DFT results

B1 CaSe, 4 GPa; GW (G₀W₀@PBE); calculated smallest direct gap 4.454 eV; vs expt.: CaSe (Fm-3m) at ambient pressure: smallest direct gap = 4.9 eV
zinc-blende CdTe [F-43m]; HSE06@PBE; calculated smallest direct gap 1.459 eV; vs expt.: band gap = 1.5 eV (bulk)
cubic diamond (C), +1.6% biaxial strain parallel to (001), zero out-of-plane strain; PBE0; calculated smallest direct gap 7.374 eV; vs expt.: unstrained C (diamond, Fd-3m): smallest direct gap = 7.02 eV (single crystal, 295 K, reflectance)
AlB3N4 [P-4m2], under biaxial strain of -2.25% in the (100) plane; PBE0@PBE; calculated smallest direct gap 5.208 eV
GaBP2 [P3m1], +3.6% biaxial strain parallel to (0001), zero out-of-plane strain; HSE06@PBE; calculated smallest direct gap 1.472 eV
CsCl-type RbI [Pm-3m]; HSE06@PBE; calculated smallest direct gap 4.576 eV; vs expt.: RbI (Fm-3m): optical gap = 5.7 eV (lowest absorption peak)
ordered Ga0.5In0.5P [P-4m2]; PBEsol; calculated smallest direct gap 0.961 eV; vs expt.: Ga0.5In0.5P (alloy, F-43m): band gap = 1.9 eV (298 K, direct, disordered, lattice-matched to GaAs, spectroscopic ellipsometry)
c-BN, uniaxially strained by +3.6% along [001], zero transverse strain; HSE06@PBE; calculated smallest direct gap 10.24 eV; vs expt.: BN (hexagonal (layered), P63/mmc): smallest direct gap = 6.42 eV (film, 300 K, photocurrent excitation spectroscopy)
ScInN2 [P-4m2], +1.2% uniaxial strain along [001]; GW (G₀W₀@PBEsol); calculated smallest direct gap 2.749 eV
Sc2AlN3 [Immm]; PBE; calculated smallest direct gap 1.606 eV
rock-salt SrO [Fm-3m], -2% biaxial strain in the (001) plane; PBEsol; calculated smallest direct gap 3.136 eV; vs expt.: unstrained SrO (NaCl structure, Fm-3m): smallest direct gap = 5.79 eV (2 K, at X)
TiSiC2 [R3m], under biaxial strain of -0.75% in the (0001) plane; GW (G₀W₀@PBE); calculated smallest direct gap 1.925 eV
GaBPSb [P3m1], +3% biaxial strain parallel to (0001), zero out-of-plane strain; PBEsol; calculated smallest direct gap 0.411 eV
Li2ZrN2 [P-3m1], +2% uniaxial strain parallel to [11-20]; HSE06@PBE; calculated smallest direct gap 3.744 eV
rock-salt BaTe; GW (G₀W₀@PBE); calculated smallest direct gap 2.914 eV
zinc-blende ZnS [F-43m], at 4.5 GPa; PBE0@PBE; calculated smallest direct gap 4.414 eV; vs expt.: ZnS (β, F-43m) at ambient pressure: band gap = 3.6 eV (0 K)